{"compound": "Ga4TeSeS2", "space_group": "P3m1", "system": "-2.4% biaxial strain in the (0001) plane", "method": "PBE+D3(BJ)", "cell volume per atom [Å³ per atom]": 23.5}
{"compound": "lithium metatantalate", "space_group": "P21/c, #14", "method": "r2SCAN", "cell volume per atom [Å³ per atom]": 12.0, "experiment": "LiTaO3 (R3c): volume 10.56 Å³/atom (diffraction)"}
{"compound": "HfWO5", "space_group": "I4mm, #107", "system": "at 12 gigapascals", "method": "PBEsol", "cell volume per atom [Å³ per atom]": 16.6}
{"compound": "Pt2NiAg2Cu7", "space_group": "Pmmm", "system": "-2.4% biaxial strain in the (001) plane", "method": "PBE", "cell volume per atom [Å³ per atom]": 13.3}